Compound  Space group  Method  Remark  Total magnetic moment per atom [Bohr magnetons per atom]  experiment
monoclinic Hg$_{8}$Cd$_{7}$TiO$_{16}$  #12  HSE06  -  0.00  -
orthorhombic Ca$_{4}$Fe$_{2}$O$_{7}$  #64  r2SCAN  -  0.00  -
monoclinic Ag$_{2}$ZnGeTe$_{3}$S  #8  r2SCAN+rVV10  -  0.00  -
orthorhombic Cd$_{16}$Zn$_{16}$TeSe$_{31}$  #44  HSEsol  -  0.00  -
NaTi2Cl6  P-31m  r2SCAN  the magnetic order is undecided  0.33  -
monoclinic Be$_{2}$Pb$_{2}$SbP$_{3}$  #5  r2SCAN  -  0.00  -
tetragonal Pt$_{3}$PbP  #129  r2SCAN  -  0.00  -
Pd2In  Pnma  PBEsol  -  0.00  -
TiB  Cmcm  r2SCAN  -  0.00  -
monoclinic Zn$_{24}$TaV$_{15}$O$_{64}$  #8  r2SCAN  -  0.00  -
RbCu4S3  P4/mmm  r2SCAN  -  0.00  -
CaCoTi(PO4)3  R3c  r2SCAN+U  -  0.00  -
Fe$_{2}$AlB$_{2}$ MAB phase  -  r2SCAN  -  0.60  saturation moment per atom = 0.48 μB (2 K, saturation magnetisation)
monoclinic MnFe$_{3}$Ni$_{6}$  #11  r2SCAN  -  1.65  -
CaMn4Al8  I4/mmm  r2SCAN  -  0.00  -
Fe2Pd3  Cmcm  r2SCAN  -  1.51  -
GdCoSn2  Cmcm  r2SCAN  -  0.00  -
orthorhombic SrYCuS$_{3}$  #62  r2SCAN  -  0.00  -
Sm2CoGa3  Pmm2  r2SCAN+rVV10  4f moments left out  0.00  -
orthorhombic Rb$_{2}$Cu$_{2}$SnTe$_{4}$  #72  r2SCAN+rVV10  -  0.00  -
trigonal Mo$_{2}$Ga  #164  r2SCAN  -  0.00  -
orthorhombic Rb$_{2}$Zn$_{5}$As$_{4}$  #63  r2SCANh  -  0.00  -
InSbSe  R-3m  optB86b-vdW  -  0.00  -
HfMn6Sn6  P6/mmm  r2SCAN  -  0.00  -
Mn2Co3Ga  Immm  r2SCAN  the magnetic order is undecided  1.40  -
Ga2Si2O7  C2/c  HSE06  -  0.00  -
BaSrPrNbO6  P21  r2SCAN+rVV10  4f moments left out  0.00  -
hexagonal Sr$_{2}$Pd$_{12}$Ga$_{7}$  #174  r2SCAN  -  0.00  -
tetragonal BaSrZrSnO$_{6}$  #129  r2SCAN+rVV10  -  0.00  -
orthorhombic AgSn$_{4}$  #68  r2SCAN  -  0.00  -
Mg3PuN4  P2/c  r2SCAN  -  0.00  -
Mg3CdGa8Sn4N16  I-4m2  r2SCANh  -  0.00  -